Computed values

## Ag3CoCu6Al2 (Cm)
DFT (r2SCAN) results
E$_f$: 0.02 eV per atom

## Ni3Pt5Si4 (C2)
hybrid DFT (HSE06) results
remark: doubtful: it includes the strain energy of another functional's geometry
E − E(I$\bar{4}$2m order, 75% unlike pairs): 20.39 meV per atom

## CSi$_4$ (I4$_1$/amd)
DFT (LDA) results
density of states N(E) averaged over approximately E$_F$ ± 0.2 eV: 0.103 states/eV per atom

## Hg$_4$CaSr$_3$O$_8$ (Pm)
DFT (r2SCAN) results
mean bond length between the Hg site and its 4 nearest neighbours: 2.317 Å

## IrCo$_3$Mo$_4$ (Pmm2), at 4 gigapascals
DFT (r2SCAN) results
a-axis lattice constant: 4.282 Å
unit-cell parameter b: 5.288 Å
c: 4.633 Å
crystal density: 11.91 g/cm3
mean distance to the closest neighbouring atom: 2.597 Å
distance from molybdenum to the closest atom in its first coordination shell: 2.579 Å

## TiMnIr (Imma), on the lattice of ZrMnIr
DFT (PBEsol) results
mean distance to the closest neighbouring atom: 2.626 Å
mean bond length between the Ti site and its 16 nearest neighbours: 3.015 Å

## CS$_2$ (carbon disulfide) (Cmce), at 2 gigapascals
HSE06+D3 results
minimum optical phonon frequency ω$_{min}$ at the Γ point (imaginary modes negative): 46.74 1/cm

## Br (bromine) (Cmce)
vdW-DF-cx results
mean atomic volume: 29.3 Å^3/atom
experiment: volume = 32.99 Å³/atom (170 K, diffraction)

## inverse perovskite InSc$_3$N, +0.5% [001] uniaxial strain
DFT (r2SCAN) results
density of states N(E) averaged over approximately E$_F$ ± 0.2 eV: 0.483 states/eV per atom
energy relative to the unstrained structure: 0.248 meV per atom
stress along the uniaxial loading direction (positive for tension): 1.008 GPa

## Cu$_3$Ag$_3$Co$_2$ (Amm2)
SCAN+rVV10 results
density of states N(E) averaged over approximately E$_F$ ± 0.2 eV: 0.397 states/eV per atom
spin polarisation of the electronic states near the Fermi level: -30.20 %
highest spin moment of any atom: 1.961 μ_B

## Mo$_2$Y$_5$O$_{12}$ (C2/m), ε = +3% along [100], all other strain components zero
hybrid DFT (HSE06) results
calculated energy gap: 1.34 eV

## Al$_5$NiWTi (P2)
EAM (force field) results
remark: doubtful: it relaxed to a cell whose proportions differ from the given one's by over 8%
mean atomic volume: 16.1 Å^3/atom

## ZnHg$_2$PbTe$_4$ (R3m)
WC results
hole eff. mass (directional harmonic avg.): 0.233 mₑ

## VMgI$_4$ (C2/m), parallel (FM) spin order
DFT (LDA) results
total magnetic moment per atom: 0.50 Bohr magnetons per atom

## ZnRu$_5$Hf$_4$ (P4/mmm), at 5 gigapascals
PBEsol+DMFT results
largest persistent d-electron local moment in the paramagnet: 0.079 μ_B
maximum short-time (τ = 0) d-shell moment: 1.448 μ_B
mass enhancement m*/m: 1.096

## LaLuSe3 (Pnma)
DFT (r2SCAN) results
E$_f$: -2.24 eV per atom